First-principles data

* V3In3N8 in Pm: PBE volume per atom 15.0 Å3/atom
* ordered RuGe0.25Si0.75 in R3: B3PW91 theoretical Eg (direct) 1.212 eV
* WZrTiS6, sheet: LDA N(E) within ~0.2 eV of EF 0.594 states/eV per atom
* CdSn3O4, sheet: PBEsol+U me* 3.39 m_0
* Mo3Nb in Cmmm: SevenNet-l3i5 (machine-learned potential) formation energy from the elements -0.07 eV per atom
* Ni2O2Se in I4_1md, external pressure of 4.5 GPa: PBEsol N(E) within ~0.2 eV of EF 0.853 states/eV per atom, spin polarization near the Fermi level 11.90 %, maximum site-projected spin moment 0.607 μ_B
* Mn2PCl in R-3m, external pressure of 3 GPa: PBE maximum site-projected spin moment 3.575 μ_B
* alpha-tin, (001)-plane biaxial strain: +0.5%: PBE+D3(BJ) volume per atom 36.1 Å3/atom; vs experimental value: unstrained Sn (Fd-3m): volume = 34.19 Å³/atom (diffraction)
* Ga4Na in I4/mmm, ε = +1% along [001], all other strain components zero: AM05 N(E) within ~0.2 eV of EF 0.203 states/eV per atom, E(ε) − E(0) 0.930 meV per atom, uniaxial tensile stress (negative in compression) 1.196 GPa
* MoNbN2 in P-3m1: HSE06 theoretical energy band gap 0.00 eV
* NaCl-type rubidium iodide, external pressure of 1 GPa: r²SCAN volume per atom 47.1 Å3/atom; vs experimental value: RbI (Fm-3m) at ambient pressure: volume = 49.47 Å³/atom (diffraction)
* Pb2ZrSnO6 in R3m: PBE (remark: doubtful) directionally averaged hole effective mass (harmonic mean) 1.001 m_0
* PtVCa in Pbcm: PBE total magnetic moment per atom 0.00 Bohr magnetons per atom
* VHfO4 in I-4m2, (001)-plane biaxial strain: -1%: PBE spin polarization near the Fermi level 98.69 %, maximum site-projected spin moment 1.030 μ_B, E(ε) − E(0) 2.308 meV per atom, average in-plane stress (σxx + σyy)/2 (tensile > 0) -2.767 GPa
* Li5GdO4 in Pmmn: PBE+U total magnetic moment per atom 0.70 Bohr magnetons per atom
* magnesium orthosilicate in P-3m1, (10-10)-plane biaxial strain: -3%: HSE06+D3(BJ) theoretical energy band gap 6.85 eV; vs experimental value: unstrained Mg2SiO4 (forsterite, Pnma): optical gap = 7.5 eV (single crystal, onset of absorption, possibly excitonic, band gap may be higher, optical transmission)